Computed values

Task: estimate the DFT-PBE result for matlockite-type PrOCl.
Answer: highest spin magnetic moment among all atomic sites 1.909 μB

Q: What does DFT-PBE give for Cd3 Pd1 (Pm-3m)?
A: The V/N is 19.2 Å3/atom.

Q: What does MACE-MPA-0 (machine-learned potential) give for Al1 Cu2 In1 O4 (R-3m) (+3% uniaxial deformation along [0001])?
A: The E_strained − E_unstrained is 10.49 meV/atom and the applied uniaxial stress (σ > 0 for tension) is 9.086 GPa.

Task: estimate the rVV10 result for Mo1 Se8 Sn3 (P-3m1).
Answer: unit cell dimension a 3.817 angstrom, unit-cell parameter c 24.36 angstrom, ρ 5.856 g cm⁻³ and average nearest-neighbor distance ⟨dNN⟩ 2.728 angstrom

Task: estimate the PET-OMAD-S (machine-learned potential) result for C1 N4 Ti4 V1 (Immm) ((001)-plane biaxial strain: -1.5%, cell clamped out of plane).
Answer: E_strained − E_unstrained 8.909 meV/atom and avg. in-plane stress (+ = tension) -10.42 GPa

Task: estimate the MACE-MPA-0+D3(BJ) (machine-learned potential) result for Ga1 In1 S1 Se1 (P-6m2).
Answer: V/N 26.0 Å3/atom

Q: What does DFT-PBE give for Ce1 Pt1 Sn1 (Pnma)?
A: The highest spin magnetic moment among all atomic sites is 0.330 μB, the N(E) within ~0.4 eV of EF is 1.816 states/eV per atom and the degree of spin polarisation around EF is 42.23 %.
Experiment gives it an ordered moment of 0.84 μB (single crystal, for Ce, 2 K, neutron diffraction).

Task: estimate the DFT-PBEsol result for GdLaPt4 (F-43m).
Answer: V/N 18.9 Å3/atom

Q: What does DFT (LDA) give for Ge1 Se8 Si1 Sn2 (Cmm2)?
A: The V/N is 24.2 Å3/atom.

Task: estimate the DFT-PBE result for N5 Sb4 (I4/m).
Answer: ρ 6.691 g cm⁻³, average nearest-neighbor distance ⟨dNN⟩ 2.161 angstrom, unit cell dimension a 7.720 angstrom, unit-cell parameter c 4.639 angstrom and average distance from the Sb site to its 6 nearest neighbors 2.372 angstrom

Q: What does r2SCAN+rVV10 give for Ge3 Se2 Sn1 Te2 (Pm)?
A: The CBM effective mass is 0.24 m0.

Task: estimate the DFT-PBEsol result for Mo1 Nb1 (Cmmm).
Answer: unit cell dimension a 3.196 angstrom, unit-cell parameter b 4.547 angstrom, unit-cell parameter c 4.481 angstrom, ρ 9.632 g cm⁻³, average nearest-neighbor distance ⟨dNN⟩ 2.752 angstrom and shortest Nb–neighbor distance in the first coordination shell 2.752 angstrom

Q: What does PW91 give for a sheet of Mo2SeS3?
A: The harmonic mean of the directional hole effective masses is 0.599 m0.

Task: estimate the PET-OMat-S (machine-learned potential) result for Au1 Ga1 Te2 (P-6m2) (remark: doubtful: it includes the strain energy of another functional's geometry).
Answer: E_form 0.00 eV atom⁻¹

Task: estimate the DFT-PBEsol result for C1 Sn1 (P6_3mc) ((0001)-plane biaxial strain: +3%, cell clamped out of plane).
Answer: CBM effective mass 0.06 m0

Task: estimate the DFT (LDA) result for Ge5 N8 Si1 (Pm) (-1.5% uniaxial deformation along [010]).
Answer: CBM effective mass 0.33 m0